First-principles data

cubic Ca3SiO (Pm-3m) was studied in DFT (PBE), where its volume equals 21 Å³/atom. As measured, Ca3SiO (Pnma) has a volume of 20.98 Å³/atom (diffraction).

cubic LuNi4Sn (F-43m) (-1% (001) biaxial strain) was studied in MACE-MPA-0 (machine-learned potential), where its volume equals 14 Å³/atom. In the lab, unstrained LuNi4Sn (F-43m) shows a volume of 14.18 Å³/atom (diffraction).

rhombohedral barium titanate (R3m) (+1.6% uniaxial deformation along [0001]) was studied in DFT (PBE), where its volume equals 14 Å³/atom. In the lab, unstrained BaTiO3 (R3m) shows a volume of 12.84 Å³/atom (diffraction).

Within PET-MAD-S 1.6 (machine-learned potential), monoclinic ordered Cd0.75Zn0.25S (Pm) (-1% (001) biaxial strain) is found to have a volume of 24 Å³/atom.